Computed values

We ran GGA-PBE on MoGeSi (I4mm, tetragonal) and found that its density of states within about 0.4 eV of the Fermi level is 0.176 states/eV per atom. We ran GGA-PBEsol on L11 CoPt (11-20) (5.3 Å film) and found that its mean distance to the nearest neighbour is 2.470 Å, its distance between the film's outermost nuclei is 3.946 Å and its shortest distance between two atoms is 2.420 Å. We ran PBE+D3(BJ) on WMoS3Se (Pm) and found that its calculated smallest direct gap is 1.317 eV. When FeCoNi (11-20) (P3m1, trigonal) (3.8 Å film) is calculated with PW91, the work function is 4.0 eV. We ran GGA-PBE on neutral C(i) in SnGe (Fmmm, orthorhombic) (under +3% of biaxial strain in the (001) plane, 36-atom cell, Sn-rich) and found that its defect formation energy is 2.1 eV. We ran GGA-PBEsol on delta′-dititanium nitride (1 0 0) (6.2 Å film) and found that its density of states within about 0.2 eV of the Fermi level is 0.616 states/eV per atom. We ran PET-MAD-S 1.6 (machine-learned potential) on neutral V(Ge) in Sn3Ge (P-4m2, tetragonal) (under -1.6% of biaxial strain in the (001) plane, 32-atom cell, Ge-rich) and found that its defect formation energy is 1.6 eV. We ran GGA-PBE on the (010) surface of Pb2SeTe (Pmc21) (15.0 Å film) and found that its ionization potential is 3.5 eV. When a two-dimensional crystal of BiSb3Se2Te4 (Pm, monoclinic) (2 layers) is calculated with PBE+D3(BJ) (remark: doubtful), the ionization potential is 4.5 eV. When a neutral N interstitial in NbMoN2 (Pmm2) (32-atom cell, from the pure elements) is calculated with PW91 (remark: doubtful: it includes the strain energy of another functional's geometry), the defect formation energy is 3.4 eV. When chalcopyrite copper gallium diselenide (1 1 0) (3.9 Å film) is calculated with r²SCAN, the mean distance to the nearest neighbour is 2.340 Å, the distance between the film's outermost nuclei is 2.843 Å and the shortest distance between two atoms is 2.325 Å. We ran HSE on a neutral W vacancy in a sheet of WS2 (36-atom cell) and found that its ionization potential is 6.0 eV. We ran GGA-PBEsol on Hg2SeTe (11-20) (P3m1, trigonal) (11.2 Å film) and found that its mean distance to the nearest neighbour is 2.659 Å, its distance between the film's outermost nuclei is 9.580 Å and its shortest distance between two atoms is 2.576 Å. When a two-dimensional crystal of Bi2SbAsS3Te3 is calculated with GGA-PBE (remark: doubtful: the cell and its end members may not have kept one structure), the energy of mixing from Bi2Sb2S3Te3 and Bi2As2S3Te3 as such sheets is 2.849 meV/atom. We ran GGA-PBEsol on a (11-20) slab of gadolinium oxyselenide (Gd2O2Se) (P-3m1, trigonal) (5.8 Å film) and found that its largest spin moment on one atom is 6.776 μB. We ran r²SCAN on Br substituting for Te (next to 3 W) in TaWTe4 (P-6m2) (under -3% of biaxial strain in the (0001) plane, 25% Br) (remark: doubtful) and found that its density of states within about 0.4 eV of the Fermi level is 0.867 states/eV per atom. When alpha-GeTe (R3m) is calculated with HSE06@PBE, the calculated widest gap near the Fermi level is 0.692 eV and the calculated gap between filled and empty levels is 0.692 eV. Measurements on it find a band gap of 0.6 eV (distorted rock salt). When HfZrGe2O8 (I-4, tetragonal) is calculated with DFT-LDA, the calculated band gap is 3.9 eV. When Ga2AlAs3 (P1, triclinic) is calculated with GGA-PBE, the lattice constant a is 4.076 Å, the lattice constant b is 7.046 Å and the lattice constant c is 10.76 Å. When HfMoAs2 (Imm2, orthorhombic) is calculated with PET-OMAD-S (machine-learned potential), the bulk modulus is 159 GPa. When rutile-type silica is calculated with HSEsol, the calculated widest gap near the Fermi level is 7.081 eV and the calculated gap between filled and empty levels is 7.081 eV. When SiO2 (P42/mnm) is measured, the optical gap is 8.75 eV (single crystal, 290 K, optical absorption threshold). We ran r²SCAN on InGa2P3 (Cmc21, orthorhombic) and found that its lattice constant a is 3.939 Å, its lattice constant b is 20.59 Å, its lattice constant c is 6.501 Å, its density is 4.375 g/cm³, its mean distance to the nearest neighbour is 2.386 Å and its shortest distance between two atoms is 2.353 Å. When C(N) in willemite-II silicon nitride (6.25% C) is calculated with r2SCAN+D4, the net spin moment of the cell is 1 μB and the largest spin moment on one atom is 0.386 μB. We ran GGA-PBEsol on Si3CGe2 (1 0 0) (I-4m2, tetragonal) (5.4 Å film) and found that its work function is 5.0 eV. When Bi(Ge) (site 2 of 2) in Ge5SiN8 (I-4, tetragonal) (10% Bi) is calculated with revPBE+D3(BJ) (remark: doubtful: the moment doesn't fit the electron count, so bands are partly filled on this k-mesh), the net spin moment of the cell is 0.778 μB and the largest spin moment on one atom is 0.113 μB. When WTaSe4 (P-6m2) is calculated with rev-vdW-DF2, the density of states within about 0.4 eV of the Fermi level is 0.373 states/eV per atom. We ran GGA-PBEsol on Hf4AgCu (1 0 0) (C2/m, monoclinic) (5.7 Å film) and found that its surface energy is 2.8 J/m². When neutral B(As) in c-boron arsenide (54-atom cell, As-rich) is calculated with PET-OMat-S+D3(BJ) (machine-learned potential), the defect formation energy is 2.0 eV. When delafossite PtCoO2 (11-20) (5.6 Å film) is calculated with PW91, the density of states within about 0.2 eV of the Fermi level is 0.636 states/eV per atom. When Bi2Sb2SeTe5 (C2/m) is calculated with PBE+D3(BJ), the mean spacing of the layers is 9.945 Å. When HfZrS3O (Amm2, orthorhombic) is calculated with GGA-PBE (remark: doubtful: the cell and its end members may not have kept one structure), the energy of mixing from HfZrO4 and HfZrS4 in the Cmmm structure is 57.73 meV/atom. We ran HSE06@PBE on the (0001) surface of α-quartz BeF2 (P3121) (8.8 Å film) and found that its calculated band gap is 9.4 eV.